- epsilon-Au3In: DFT-HSE06 volume per atom 18.4 Å3/atom; vs experiment: volume 17.98 Å³/atom (diffraction)
- CrS (chromium(II) sulfide) (P63/mmc, #194), biaxial ε_∥ = +2.4%, (0001) plane: BEEF-vdW volume per atom 15.4 Å3/atom; vs experiment: unstrained CrS (P63/mmc): volume 14.81 Å³/atom (diffraction)
- ordered Mg0.25Cd0.75Te (P-4m2, #115): DFT (LDA) volume per atom 32.5 Å3/atom
- RhPt8 (I4/mmm, #139), uniaxial strain ε = +0.75% along [001]: DFT-HSE06 volume per atom 15.0 Å3/atom
- Ca2Au2Cu3 (C2/m, #12), uniaxial strain ε = -1.2% along [001]: SevenNet-0 (machine-learned potential) volume per atom 19.3 Å3/atom
- cubic double perovskite strontium aluminum tantalate: DFT-HSE06 volume per atom 11.8 Å3/atom
- LuHI2 (P63/mmc, #194), uniaxial strain ε = +1.6% along [11-20]: PET-MAD-S 1.6+D3(BJ) (machine-learned potential) volume per atom 25.1 Å3/atom
- PbHgSTe (I-4m2): DFT-r2SCAN volume per atom 27.9 Å3/atom
- ZrTiMoO6 (Cm): DFT-r2SCAN volume per atom 10.6 Å3/atom
- ordered CuAlSe0.5Te1.5 (C2, #5): DFT-PBEsol volume per atom 25.4 Å3/atom
- TaNbCo5Ni (P4/mmm): HSE12s volume per atom 11.5 Å3/atom
- Hf2TaGe2 (P4/mbm): PET-OMat-S (machine-learned potential) volume per atom 18.1 Å3/atom
- VMnGa (I4mm, #107): MACE-MPA-0 (machine-learned potential) volume per atom 13.0 Å3/atom
- CdI2-type ytterbium(II) iodide (P-3m1, #164): HSE06+D3 volume per atom 41.2 Å3/atom
- PtPdSi (F-43m, #216): PET-OMAD-S (machine-learned potential) volume per atom 15.1 Å3/atom
- FeIr2Ga3 (P4/mmm, #123): PET-OMat-S (machine-learned potential) volume per atom 13.5 Å3/atom
- CsIrS2 (R3m, #160): r2SCAN+rVV10 volume per atom 22.2 Å3/atom
- SrBi2TiO6 (R3, #146): LDA+U volume per atom 14.4 Å3/atom
- Pd2CuSn (Fm-3m): AM05 volume per atom 15.1 Å3/atom
- VCoSi (R-3m, #166): DFT-r2SCAN volume per atom 13.3 Å3/atom; vs experiment: VCoSi (Pnma): volume 12.23 Å³/atom (293 K, diffraction)
- Ba4CaTe5 (R-3m), +1.5% biaxial strain in the (0001) plane: DFT-PBEsol volume per atom 40.1 Å3/atom
- V2TiWS8 (Pmm2, #25): rVV10 volume per atom 18.5 Å3/atom
- LuBiH2O2S2 (Pm, #6): DFT-PBEsol volume per atom 15.6 Å3/atom
- ZrTi2Pt2NiGe3 (Cm, #8): PET-OMat-S+D3(BJ) (machine-learned potential) volume per atom 17.1 Å3/atom
- ordered Hg0.375Zn0.625S0.75Te0.25 (P3m1, #156), uniaxial strain ε = -1% along [0001]: DFT-PBEsol volume per atom 23.5 Å3/atom
- BAl3P3As (P3m1, #156): DFT-r2SCAN volume per atom 18.9 Å3/atom
- CuCr5Se8 (F-43m, #216), biaxial ε_∥ = +1.2%, (001) plane: DFT-r2SCAN volume per atom 20.7 Å3/atom
- SbI2 (C2/m, #12): PET-OMAD-S+D3(BJ) (machine-learned potential) volume per atom 35.0 Å3/atom
- In4SiS3 (Fmmm): DFT-r2SCAN volume per atom 21.8 Å3/atom
- ordered CdSnP0.5Sb1.5 (C2, #5), biaxial ε_∥ = -1.2%, (001) plane: DFT-PBEsol volume per atom 31.3 Å3/atom
- stannite-type Cu2HgGeS4, biaxial ε_∥ = +2%, (100) plane: PET-OMat-S (machine-learned potential) volume per atom 20.7 Å3/atom; vs experiment: unstrained Cu2HgGeS4 (I-42m): volume 19.84 Å³/atom (diffraction)
- VAg2 (Immm, #71): DFT-PBEsol (remark: not the ground state; doubtful) volume per atom 15.3 Å3/atom